Computed values

Co5Pd2 (space group C2/m) by EAM (force field) => shear modulus (Hill average) 55.14 GPa, Young's modulus (Hill average) 149.9 GPa, Poisson's ratio (Hill average) 0.359, longitudinal speed of sound in a polycrystal 5.085 km/s, transverse speed of sound in a polycrystal 2.383 km/s, elastic Debye temperature 345.1 K
Cu2Sb-type MnAlGe (space group P4/nmm) by HISS => density of states within about 0.2 eV of the Fermi level 0.286 states/eV per atom, spin polarisation near the Fermi level -48.27 %, largest spin moment on one atom 3.559 μB [measured: ordered moment = 1.4 μB (powder, for Mn, neutron diffraction)]
Ga2Al8P4Sb5As (space group C2), +2% biaxial strain in the (001) plane by r2SCAN meta-GGA => volume 25.4 Å³ per atom
Cu2In2S3Te (space group C2) by MACE-MPA-0+D3(BJ) (machine-learned potential) (remark: without LO-TO splitting) => highest zone-center phonon frequency 300 cm⁻¹
ZrNiAs (space group Cmcm) by rev-vdW-DF2 => formation energy -0.55 eV per atom
CoPt4Ni3 (space group I4/mmm), at 3 GPa by DFT (PBEsol) => calculated band gap 0.00 eV
B11 TiAu (space group P4/nmm), +3% biaxial strain in the (110) plane by PET-OMAD-S (machine-learned potential) => energy relative to the unstrained cell 24.75 meV/atom, mean in-plane stress, positive in tension 7.491 GPa
Mg4GaSn5 (space group P4/mmm) by mBEEF => density of states within about 0.2 eV of the Fermi level 0.408 states/eV per atom
SrO (space group P63/mmc), +1% biaxial strain in the (11-20) plane by SCAN => median energy of the optical transitions 8.876 eV
CrMn2Pt (space group Fm-3m) by r2SCAN meta-GGA (remark: doubtful) => largest spin moment on one atom 3.987 μB
Y12InSn3 (space group P4/mmm) by SevenNet-0 (machine-learned potential) => formation energy -0.42 eV per atom
Sr2CoAuIn4 (space group Amm2) by WC => volume 24.1 Å³ per atom